DFT results

crystal	symmetry	system	lab value	theory	remark	phonon-limited resistivity at 300 K [μΩ cm]
BaSrNi2Si2	P4mm	-	-	PBEsol	-	32.6
MgPdZn2	I4/mmm	-	-	r²SCAN	-	7.6
Mg$_5$Sc$_3$	I4/mmm	-	-	PBEsol	-	34.8
ordered NbW$_{0.5}$Mo$_{0.5}$	P4/mmm	-	-	r²SCAN	-	4.7
Sc$_2$HfAlN	P4/mmm	-	-	r²SCAN	-	25.6
hexagonal titanium diboride	-	-	resistivity = 6.6 μΩ cm (single crystal, 298 K, four-point ac impedance)	r²SCAN	doubtful: two programs disagree under PBEsol	6.8
TiMoRu3Ir3	P4mm	on the lattice of TiMoRu3Ni3	-	PBEsol	-	10.8
Zr2GaC	P63/mmc	-	-	r²SCAN	doubtful	28.9
ZnNiP	F-43m	-	-	r²SCAN	-	19.7
Pd2CuSn	P4/mmm	-	-	PBEsol	-	9.9
HfTaZn	Fmmm	-	-	PBEsol	-	47.0
ZrZn2Sb	I-4m2	-	-	PBEsol	-	23.8
Nb2CSi	Pmn21	-	-	PBEsol	-	35.6
Sc3AlO	Pmmm	-	-	r²SCAN	-	29.6
MgSc$_2$N	R$\bar{3}$m	-	-	PBEsol	-	31.0
Zr$_6$BSi$_2$	P$\bar{6}$2m	at the lattice parameters of Ti$_6$BSi$_2$	-	PBEsol	-	59.7
CaMgSn	P6$_3$mc	-	-	PBEsol	doubtful	33.3
LaPt$_2$PdSi$_2$	P$\bar{3}$m1	-	-	r²SCAN	-	19.7
LaNi$_2$P$_2$	I4/mmm	at 7.5 GPa	LaNi2P2 (I4/mmm) at ambient pressure: resistivity = 152 μΩ cm (polycrystal, 300 K, four-probe ac)	r²SCAN	-	22.3
TiMoCu	P4/nmm	-1.5% (100) biaxial strain	-	PBEsol	-	11.7
ScHfIrPd	F-43m	-	-	PBEsol	-	23.6
Hf$_2$InS	R3m	-	-	PBEsol	-	38.9
MgScZr$_2$C	P4/mmm	-	-	r²SCAN	-	37.7
silver	-	under uniaxial strain of +1.6% in the [111] direction	unstrained Ag (Fm-3m): resistivity = 1.61 μΩ cm (298 K, high purity)	PBEsol	-	1.7
Ta$_2$NbB$_4$	Immm	at the lattice parameters of Ta$_2$VB$_4$	-	r²SCAN	-	7.3
Nb$_3$Mo$_3$Al$_2$	Pmm2	-	-	r²SCAN	doubtful	115.9
Sc$_3$Ru$_2$Cu	P4/mmm	at the lattice parameters of Ti$_3$Ru$_2$Cu	-	PBEsol	-	7.6
MgYZr$_2$C	P4/mmm	-	-	PBEsol	-	49.5
TiMo$_3$	Fm$\bar{3}$m	-	-	PBEsol	-	7.2
IrCuAl$_6$	P4/mmm	-	-	r²SCAN	-	12.1
ordered Ta$_{1.5}$Nb$_{0.5}$Mo	P4/mmm	-	-	PBEsol	-	11.4
Mg3Cu2In	P4/mmm	-	-	PBEsol	-	5.9